DFT results

GaGe3Si6 in I-4m2 / PBEsol / E_f 0.0 eV atom⁻¹
huntite-type SmAl3(BO3)4 / r2SCAN / E_f -3.1 eV atom⁻¹
SmTaO4 in P21/c / r2SCAN / E_f -3.5 eV atom⁻¹
K2S3 in Cmc21 / PBEsol / E_f -0.8 eV atom⁻¹; vs experiment: formation enthalpy -467.3 kJ/mol (powder, 298.15 K, National Bureau of Standards selected value from evaluated thermochemical measurements)
LaTh2 in P4/nmm / PBEsol / E_f 0.0 eV atom⁻¹
RbLiZnSe2 in P3m1 / r²SCAN+rVV10 / E_f -1.2 eV atom⁻¹
Cs2SrO2 in Ibam / r2SCAN / E_f -1.8 eV atom⁻¹
Ba2Ni2S in R-3m / r²SCAN+rVV10 / E_f -0.8 eV atom⁻¹